Within hybrid DFT (HSE06), Cs2AuAs [Cmcm] is found to have a Θ_D (elastic) of 89.42 K.

monoclinic HfPd2Se6 [C2/m, monoclinic] (biaxial ε_∥ = +1%, (010) plane) was studied in hybrid DFT (HSE06), where its calculated energy gap equals 0.42 eV.

trigonal AlAs3Ga2In3Sb3 [P31m, trigonal] was studied in PET-MAD-S 1.6 (machine-learned potential), where its shear modulus (VRH average) equals 27.38 GPa, its Hill-averaged Young's modulus equals 69.92 GPa, its second-order elastic constant C11 equals 91.87 GPa, its second-order elastic constant C12 equals 37.74 GPa, its second-order elastic constant C13 equals 25.09 GPa and its second-order elastic constant C33 equals 111.0 GPa.

Within rev-vdW-DF2, ZrSe3 [P21/m] is found to have a mean atomic volume of 23.9 A^3/atom. As measured, ZrSe3 (P21/m) has a volume of 23.89 Å³/atom (diffraction).